Computed values

HgTe in F-43m, -3% biaxial strain in the (001) plane
functional: MACE-MPA-0 (machine-learned potential)
volume: 36 Å3/atom
experiment: unstrained HgTe (F-43m): volume 33.70 Å³/atom (diffraction)

Ti3AlN in P4/mbm
functional: TM
remark: doubtful: it includes the strain energy of another functional's geometry
formation energy: -1.0 eV atom⁻¹

Li₂NaNbSe₄ in I4̄2m
functional: SevenNet-0 (machine-learned potential)
formation energy: -1.0 eV atom⁻¹

L1₂-ordered AgPd₃, (001)-plane biaxial strain: -2.25%
functional: r2SCAN
N(E) within ~0.2 eV of E_F: 0.982 states/eV per atom
⟨σ_∥⟩ (tension positive): -4.006 GPa